Computed values

| compound | symmetry | case | method | result | expt. |
|---|---|---|---|---|---|
| ordered Hf0.5Zr0.5Cl4 | P-1 | under biaxial strain of -1.2% in the (100) plane | PBE+D3(BJ) | lattice constant a 6.382 Å; lattice constant b 7.308 Å; lattice constant c 11.83 Å; density 3.387 g/cm³; mean distance to the nearest neighbour 2.386 Å; shortest distance from Cl to its first shell of neighbours 2.309 Å | - |
| MoTa4C5 | R-3m | under biaxial strain of +0.75% in the (10-10) plane | DFT (PBEsol) | lattice constant a 3.120 Å; lattice constant c 38.47 Å; density 13.43 g/cm³; mean distance to the nearest neighbour 2.207 Å; shortest distance from Ta to its first shell of neighbours 2.204 Å; longest distance from Ta to its first shell of neighbours 2.232 Å | - |
| Fe2SbTe | P-6m2 | -0.8% [0001] uniaxial strain | DFT (PBEsol) | lattice constant a 3.978 Å; lattice constant c 4.897 Å; density 8.933 g/cm³; mean distance to the nearest neighbour 2.523 Å; shortest distance from Sb to its first shell of neighbours 2.604 Å; longest distance from Sb to its first shell of neighbours 2.604 Å | - |
| VTa2NbN4 | P3m1 | at 4.5 GPa | r2SCAN meta-GGA | lattice constant a 3.095 Å; lattice constant c 11.73 Å; density 9.582 g/cm³; mean distance to the nearest neighbour 1.926 Å; shortest distance from Nb to its first shell of neighbours 1.973 Å; longest distance from Nb to its first shell of neighbours 2.107 Å | - |
| Zn2CrTi3C | Fd-3m | - | DFT (PBE) | lattice constant a 11.59 Å | - |
| BaTeSe | Fmmm | under biaxial strain of -0.5% in the (010) plane | DFT (PBEsol) | lattice constant a 8.743 Å; lattice constant b 9.592 Å; lattice constant c 9.693 Å; density 5.620 g/cm³; mean distance to the nearest neighbour 2.872 Å; shortest distance from Te to its first shell of neighbours 2.754 Å | - |
| Ni2Pd2GeSi3 | Pm | under biaxial strain of +1.5% in the (001) plane | DFT (PBEsol) | lattice constant a 5.482 Å; lattice constant b 3.472 Å; lattice constant c 5.778 Å; density 7.356 g/cm³; mean distance to the nearest neighbour 2.354 Å; shortest distance from Pd to its first shell of neighbours 2.335 Å | - |
| Zn2MgO3 | Cm | under biaxial strain of -1% in the (001) plane | DFT (PBE) | lattice constant a 16.91 Å; lattice constant b 3.265 Å; lattice constant c 5.300 Å; density 4.609 g/cm³; mean distance to the nearest neighbour 1.987 Å; shortest distance from Mg to its first shell of neighbours 1.970 Å | - |
| Sn2SrCaTi4O12 | I4/mmm | - | DFT-LDA | lattice constant a 5.451 Å; lattice constant c 15.39 Å; density 5.436 g/cm³; mean distance to the nearest neighbour 2.060 Å | - |
| ZnPbI4 | P3m1 | under biaxial strain of +2.4% in the (0001) plane | PBE+D3(BJ) | lattice constant a 4.324 Å; lattice constant c 13.75 Å; density 5.819 g/cm³; mean distance to the nearest neighbour 3.069 Å; shortest distance from Pb to its first shell of neighbours 3.209 Å; longest distance from Pb to its first shell of neighbours 3.210 Å | - |
| CdMg2O3 | C2/m | under biaxial strain of +1.5% in the (100) plane | DFT (PBEsol) | lattice constant a 13.45 Å; lattice constant b 3.142 Å; lattice constant c 6.356 Å; density 5.331 g/cm³; mean distance to the nearest neighbour 2.120 Å; shortest distance from Cd to its first shell of neighbours 2.246 Å | - |
| Pt4SSe4Te3 | Cm | under biaxial strain of +1.2% in the (001) plane | r2SCAN+D3(BJ) | lattice constant a 22.27 Å; lattice constant b 3.876 Å; lattice constant c 6.563 Å; density 9.248 g/cm³; mean distance to the nearest neighbour 2.539 Å; shortest distance from Pt to its first shell of neighbours 2.440 Å | - |
| monoclinic Cr3Se4 | - | +1% [010] uniaxial strain | DFT (PBE) | lattice constant a 13.29 Å; lattice constant b 3.710 Å; lattice constant c 6.415 Å; density 5.573 g/cm³; mean distance to the nearest neighbour 2.549 Å; shortest distance from Se to its first shell of neighbours 2.510 Å | Cr3Se4 (C2/m): b = 3.607 Å (diffraction, on the paper's own axes); unstrained Cr3Se4 (monoclinic, NiAs-related, C2/m): density 5.818 g/cm³ (X-ray density, X-ray diffraction) |
| NbNO | I41md | - | DFT (PBE) | lattice constant a 3.933 Å; lattice constant c 10.38 Å; density 5.085 g/cm³; mean distance to the nearest neighbour 1.939 Å; shortest distance from O to its first shell of neighbours 1.971 Å; longest distance from O to its first shell of neighbours 1.971 Å | - |
| cuprite red copper oxide | - | under biaxial strain of +1% in the (111) plane | DFT (PBE) | lattice constant a 4.303 Å; density 5.969 g/cm³; mean distance to the nearest neighbour 1.862 Å; shortest distance from Cu to its first shell of neighbours 1.860 Å; longest distance from Cu to its first shell of neighbours 1.865 Å; strain normal to the (111) plane -1.730 % | unstrained Cu2O (cubic, Pn-3m): a = 4.26 Å; unstrained Cu2O (cuprite, Pn-3m): density 6.14 g/cm³ (from specific gravity) |
| CoFe3B4 | Pm | +1.5% [010] uniaxial strain | DFT (PBE) | lattice constant a 3.957 Å; lattice constant b 3.015 Å; lattice constant c 5.328 Å; density 7.047 g/cm³; mean distance to the nearest neighbour 1.964 Å; shortest distance from Co to its first shell of neighbours 2.094 Å | - |